First-principles data

r2SCAN predicts that Fe4GeN5 (space group I-4) has a net magnetic moment of 0.00 μB per atom.
r2SCAN predicts that YTiGe (space group P4/nmm) (no spin) has a formation energy of -0.78 eV per atom.
r2SCAN+D4, harmonic predicts that (C2H6O)(Cl2) (space group P2/c) has a lowest optical phonon at Γ (negative if imaginary) by r2SCAN of -28 cm⁻¹, a highest phonon at Γ without the LO shift by r2SCAN of 3155 cm⁻¹, a lowest phonon among the waves that double the cell (negative if imaginary) by r2SCAN of -38 cm⁻¹, a most imaginary phonon (negative, or 0 if there is none) by r2SCAN of -38 cm⁻¹ and a top of the phonon spectrum by r2SCAN of 3156 cm⁻¹.
PBE predicts that Ir2ScLu (space group Fm-3m) has a shear modulus of 56 GPa and a Young's modulus of 150 GPa.
r2SCAN+U gives RhEuSiH (space group P4/nmm) an energy of the trivalent state above the divalent one of 0.45 eV per ion and a shrinkage in volume from the divalent to the trivalent state of 11.5 %.
r2SCAN predicts that Ir2ScB2 (space group Fddd) has a density of 10.86 g/cm³, a cohesive energy of 6.85 eV/atom and a states at Fermi level of 0.51 per eV per atom.
r2SCAN gives Li2NaF3 (space group P-3m1) a bulk modulus of 67 GPa.
When TiLi2F6 (P42/mnm) is measured, the volume is 10.64 Å³/atom (diffraction). the RPA on the volume (on PBEsol's orbitals) predicts that TiLi2F6 (space group P42/mnm) has a volume by the RPA of 10.60 Å³ per atom.